Simulation summary

1. (310)-oriented filled beta-Mn-type Mo3Ni2N surface, non-spin-polarized: r2SCAN electron work function 4.46 eV
2. (100)-oriented tetragonal Cu8Ge surface in I4/mmm: r2SCAN electron work function 4.70 eV
3. (103)-oriented orthorhombic HfNb2Mo surface in Immm: r2SCAN electron work function 3.65 eV
4. (001)-oriented tetragonal CaScBi surface in I4/mmm: r2SCAN+rVV10 electron work function 2.14 eV
5. (210)-oriented orthorhombic ThNbGe2 surface in Pnma: r2SCAN+rVV10 electron work function 3.79 eV
6. (010)-oriented orthorhombic Mo2IrB2 surface in Pnnm: r2SCAN electron work function 5.19 eV
7. (112)-oriented tetragonal NiPdGe surface in P4/nmm, non-spin-polarized: r2SCAN electron work function 4.72 eV
8. (133)-oriented orthorhombic Sr2Pd4Zn5 surface in Fmmm: r2SCAN electron work function 3.42 eV
9. (212)-oriented orthorhombic ZrMoN2 surface in Pnma: r2SCAN electron work function 3.41 eV
10. YIrSi in Pnma, (101) surface: LDA electron work function 3.14 eV
11. (001)-oriented tetragonal Ba2TaS4 surface in I4/mmm: r2SCAN+rVV10 electron work function 2.84 eV
12. (01-12)-oriented trigonal CuHf6N4 surface in P-3m1: r2SCAN electron work function 3.46 eV
13. (001)-oriented MnP-type iridium monosilicide surface in Pnma: LDA electron work function 4.97 eV; vs lab value: IrSi (Pnma): work function = 5.08 eV (photoemission in UHV)
14. C40 TiSi2 in P6222, (22-43) surface: r2SCAN electron work function 4.15 eV; vs lab value: TiSi2 (Fddd): work function = 3.95 eV
15. (20-1)-oriented monoclinic MgZnGa surface in C2/m: r2SCAN electron work function 3.80 eV
16. (10-13)-oriented trigonal LiNiBi2 surface in P-3m1, non-spin-polarized: r2SCAN electron work function 3.66 eV
17. (301)-oriented tetragonal Fe4Zn5 surface in I4/mmm: r2SCAN electron work function 4.71 eV
18. Ti2TaPt5 in Ibam, (011) surface: r2SCAN electron work function 4.89 eV
19. (101)-oriented orthorhombic TaReSi surface in Pnma: r2SCAN+rVV10 electron work function 4.65 eV
20. (11-1)-oriented monoclinic Sr2Rh2Ga surface in C2/c: r2SCAN+rVV10 electron work function 2.65 eV
21. Ti2CuIn in P4/mmm, (201) surface: r2SCAN+rVV10 electron work function 4.07 eV
22. (0001)-oriented rhombohedral Zr3Al4C6 surface in R-3m: r2SCAN electron work function 4.28 eV
23. VMo4Si3 in I4/mcm, (211) surface: r2SCAN electron work function 4.55 eV
24. hcp Tm in P63/mmc, (20-23) surface: r2SCAN electron work function 2.99 eV; vs lab value: Tm (P63/mmc): work function = 3.1 eV (polycrystal)
25. (110)-oriented cubic La3MgO surface in Pm-3m: r2SCAN+rVV10 electron work function 2.80 eV
26. (110)-oriented cubic Hg27S26Br surface in F-43m: r2SCAN electron work function 4.46 eV
27. (010)-oriented orthorhombic Ti2B3 surface in Cmcm: r2SCAN electron work function 3.77 eV
28. (102)-oriented FeB-type hafnium monoboride surface: LDA electron work function 4.31 eV
29. (010)-oriented orthorhombic KMg2Au3 surface in Cmcm: r2SCAN electron work function 3.65 eV
30. (010)-oriented orthorhombic YNiGa4 surface in Cmcm, non-spin-polarized: r2SCAN electron work function 4.28 eV
31. (001)-oriented tetragonal Cu3GeSe4 surface in I-42m: r2SCAN electron work function 5.51 eV
32. (410)-oriented orthorhombic HoRh4Si2 surface in Pnma: r2SCAN electron work function 4.35 eV